According to GGA-PBEsol, the lanthanum nickel zinc germanide LaNiZnGe2 (I-4m2) (on the lattice of LaPdZnGe2) has a phonon contribution to the basal-plane electrical resistivity at room temperature of 29.26 micro-ohm cm, a c-axis ρe-ph at room temperature of 39.00 micro-ohm cm, an EPC constant λ of 0.371 and an electronic mean free path at room temperature of 7.125 nm.

According to vdW-DF3-opt1, scandium niobate (ScNbO4) (F-43m) has a VRH Poisson's ratio of 0.429, a longitudinal sound velocity vl (polycrystalline) of 6.847 km/s, an isotropic aggregate VS of 2.420 km/s and a Debye temperature from elastic constants of 268.6 K.

At the DFT-LDA level, ordered LiBa0.75Sr0.25P (C2/m) (remark: doubtful) shows an electron effective mass of 0.40 m_0.

At the GGA-PBEsol level, the lithium lanthanum ruthenium oxide LiLa2RuO6 (C2/m) (remark: not the ground state) shows a V/N of 12 A^3/atom. Experiment gives LiLa2RuO6 (P21/c) a volume of 12.20 Å³/atom (diffraction).

According to r2SCAN meta-GGA, ordered Ba0.5Ca0.5Ga2O4 (Imm2) (at 5 GPa) has a lattice parameter along the a axis of 8.079 Å, a b-axis length of 9.067 Å, a lattice constant c of 5.076 Å, a ρ_calc of 5.218 g/cm3, an average nearest-neighbor distance ⟨dNN⟩ of 1.928 Å and a shortest Ba nearest-neighbour distance of 2.715 Å. As measured, Ba0.5Ca0.5Ga2O4 (Imm2) has a = 8.254, b = 9.208, c = 5.161 Å (293 K, diffraction, on the paper's own axes).

At the GGA-PBEsol level, CdPtH6 (R-3) (remark: doubtful) shows a hole effective mass (harmonic mean over directions) of 0.390 m_0.

At the SevenNet-l3i5 (machine-learned potential) level, L1₂-ordered Pt3Ag (+2.4% biaxial strain in the (001) plane) shows a lowest Γ-point phonon frequency excluding acoustic modes (imaginary reported as negative) of 85.04 1/cm.

According to r2SCAN meta-GGA, aluminum niobate (AlNbO4) (Cmmm) (-1% biaxial strain in the (100) plane) has a strain energy Es of 4.366 meV per atom and a mean biaxial stress (tension positive) of -6.663 GPa.

According to r2SCAN meta-GGA, the thallium tin zinc telluride Tl2SnZn2Te4 (C2/m) (on the lattice of Cs2SnZn2Te4) has a lowest Γ-point phonon frequency excluding acoustic modes (imaginary reported as negative) of 14.69 1/cm.

At the r2SCAN meta-GGA level, Ag2AsGaO4 (P-3m1) (on the lattice of Ag2InGaO4) (remark: without LO-TO splitting) shows a highest-frequency Γ mode without LO–TO splitting of 659 1/cm.

According to r2SCAN meta-GGA, ordered YTe0.5Se0.5 (R3m) (+1.5% uniaxial strain along [11-20], other dimensions held) has an average nearest-neighbor distance ⟨dNN⟩ of 2.917 Å, a shortest Y nearest-neighbour distance of 2.827 Å and a longest Y–X distance (X = first-shell neighbor) of 3.165 Å.

According to PBE0, Zn2ScNO2 (Cmc2_1) has a V/N of 13 A^3/atom.

At the AM05 level, the sodium manganese hydride Na3MnH6 (R-3) (-2.4% biaxial strain in the (11-20) plane) shows a net magnetization of 0.2 μ_B/atom.

At the r2SCAN meta-GGA level, ordered Ga0.5Al0.5P0.5Sb0.5 (Pmm2) (remark: without LO-TO splitting) shows a highest-frequency Γ mode without LO–TO splitting of 397 1/cm.

According to rVV10, HfMoS3Te (P3m1) (remark: doubtful: the cells may be in different spin or electronic states, so their differences needn't come from the stated change; without LO-TO splitting) has a highest-frequency Γ mode without LO–TO splitting of 406 1/cm.

At the r2SCAN meta-GGA level, ZrCdIn2 intermetallic (P4/mmm) shows a ρ_calc of 8.340 g/cm3, an average nearest-neighbor distance ⟨dNN⟩ of 3.112 Å, a lattice parameter along the a axis of 4.454 Å, a lattice constant c of 4.349 Å and an average Cd-site bond length (12 nearest neighbors) of 3.125 Å.